Simulation summary

Ge2SeTe, free-standing 2D crystal, in-plane ε_xx = ε_yy = +3%
functional: HSE06@PBE
calculated direct band gap: 1.226 eV

BiAs5Se2Te7, free-standing 2D crystal
functional: r2SCAN
calculated direct band gap: 0.751 eV

Ga2AlN3 (space group P3m1)
functional: LDA
calculated direct band gap: 2.466 eV
observed: Ga2AlN3 (alloy, P63mc): band gap = 4.09 eV (film, photoluminescence peak)

La2YAlO6 (space group R-3)
functional: r2SCAN
calculated direct band gap: 4.953 eV